Calculated properties

1. SnTiMoSe6 (Cm): rev-vdW-DF2 energy of formation -0.61 eV/atom
2. GaAl2As3 (P3m1), -2.4% biaxial strain in the (0001) plane: HSE06 hybrid DFT theoretical band gap 1.84 eV
3. Pb2SnTiO6 (P4/mmm): DFT (PBE) energy of formation -1.80 eV/atom
4. ordered Ba<sub>0.5</sub>Ca<sub>0.5</sub>MgO<sub>2</sub> (#123): DFT (PBE) theoretical smallest direct gap 0.619 eV
5. IrPd<sub>2</sub>NiGe<sub>2</sub> (#115), +2.4% [100] uniaxial strain: MACE-MPA-0 (machine-learned potential) energy relative to the unstrained cell 1.525 meV/atom, uniaxial stress, positive in tension 1.402 GPa
6. LiGeVO<sub>4</sub> (#63): PBE+U volume 10.8 Å³/atom
7. MgGeN<sub>2</sub> (#156): DFT (PBEsol) theoretical smallest direct gap 0.191 eV; vs measured: MgGeN2 (Pna21): band gap 4.28 eV (film, optical transmittance)
8. CsCl-type CsAu: PBE+SOC mean electron mass 0.27 m_e
9. Li<sub>2</sub>PtOsO<sub>6</sub> (#148), (0001) biaxial strain, ε = -2%: MACE-MPA-0 (machine-learned potential) volume 10.1 Å³/atom
10. NaLaRu<sub>2</sub>O<sub>6</sub> (#123), with the lattice vectors of NaLaSn<sub>2</sub>O<sub>6</sub>: DFT (PBEsol) theoretical band gap 0.00 eV
11. TlBiS<sub>2</sub> (#166): RPBE hole mass (harmonic mean over directions) 0.323 m_e
12. GaAlS<sub>3</sub> (#9): PBE0@PBE theoretical band gap 4.08 eV
13. L12 HfAl<sub>3</sub>: DFT (PBE) Poisson's ratio (Hill average) 0.248, longitudinal speed of sound in a polycrystal 5.467 km/s, transverse speed of sound in a polycrystal 3.166 km/s, elastic Debye temperature 406.1 K
14. GeSi<sub>5</sub> (#156), at 1 gigapascals: DFT (PBE) volume 20.7 Å³/atom
15. BaLa<sub>2</sub>ZrO<sub>6</sub> (#14), -2% [010] uniaxial strain: PET-OMat-S (machine-learned potential) volume 17.5 Å³/atom
16. InBSb<sub>2</sub> (#156), (11-20) biaxial strain, ε = -0.8%: MACE-MPA-0 (machine-learned potential) volume 26.1 Å³/atom
17. BaTiS<sub>3</sub> (#160): SCAN theoretical band gap 0.49 eV; vs measured: BaTiS3 (hexagonal room-temperature phase, P63cm): band gap 0.3 eV (300 K, scanning tunnelling spectroscopy)
18. AgAuO (Cmme), +1.6% uniaxial strain along [100]: PET-OMAD-S (machine-learned potential) volume 17.1 Å³/atom
19. LiSbO<sub>3</sub> (#148), (11-20) biaxial strain, ε = -4.5%: HSE06@PBE theoretical smallest direct gap 4.670 eV
20. AgAuSe (#70), with the lattice vectors of AgAuTe: DFT (PBEsol) mean distance to the nearest neighbour 2.605 Å, mean distance from the Se site to its 6 nearest neighbours 2.781 Å
21. MoFe2Al (I4/mmm), -4.5% biaxial strain in the (001) plane: EAM (force field) volume 13.4 Å³/atom
22. ordered Ta<sub>0.25</sub>Nb<sub>0.75</sub>N (#187), (10-10) biaxial strain, ε = +0.5%: DFT (PBEsol) lattice constant c 11.10 Å, density 10.19 g/cm³, mean distance to the nearest neighbour 2.193 Å, shortest distance from N to its first shell of neighbours 2.192 Å, longest distance from N to its first shell of neighbours 2.209 Å, strain normal to the (10-10) plane -0.326 %
23. rock-salt NaBr: DFT-LDA mean electron mass 0.29 m_e
24. ordered In<sub>0.75</sub>Al<sub>0.25</sub>P (#215): WC mean electron mass 0.11 m_e
25. Hg<sub>11</sub>Ga<sub>4</sub>P<sub>4</sub>Cl<sub>16</sub> (#12), -2% [001] uniaxial strain: DFT-LDA mean electron mass 0.50 m_e
26. MgSiN<sub>2</sub> (#166): PBE+D3(BJ) energy relative to the Pna21 structure 219.3 meV/atom
27. β-tridymite SiO<sub>2</sub>, (0001) biaxial strain, ε = +1%: DFT (PBEsol) lattice constant a 5.312 Å, lattice constant c 8.520 Å, density 1.917 g/cm³, mean distance to the nearest neighbour 1.615 Å, shortest distance from Si to its first shell of neighbours 1.610 Å, longest distance from Si to its first shell of neighbours 1.619 Å; vs measured: unstrained SiO2 (high tridymite, P63/mmc): a = 5.03, c = 8.22 Å (above 200 C), density 2.2 g/cm³ (given as specific gravity)
28. 2H-WSe<sub>2</sub>: PET-OMat-S+D3(BJ) (machine-learned potential) (remark: without LO-TO splitting) top optical phonon 305 cm-1; vs measured: highest zone-centre phonon 310 cm⁻¹ (resonant Raman scattering)
29. IrCu<sub>2</sub> (#164): PET-OMAD-S (machine-learned potential) elastic constant C44 68.58 GPa, Poisson's ratio (Hill average) 0.318, longitudinal speed of sound in a polycrystal 4.828 km/s, transverse speed of sound in a polycrystal 2.496 km/s, elastic Debye temperature 358.3 K
30. Bi<sub>2</sub>WO<sub>6</sub> (#41), under uniaxial strain of +1.6% in the [001] direction, other dimensions fixed: DFT (PBEsol) mean distance to the nearest neighbour 1.993 Å, shortest distance from W to its first shell of neighbours 1.799 Å, longest distance from W to its first shell of neighbours 1.865 Å
31. Li<sub>2</sub>GeMoO<sub>6</sub> (#148), [11-20], [1-100] shear strain component = +1.5%: DFT (PBEsol) static permittivity 45.8
32. Ga<sub>5</sub>AlAs<sub>5</sub>Bi (#156): MACE-MPA-0 (machine-learned potential) bulk modulus 58 GPa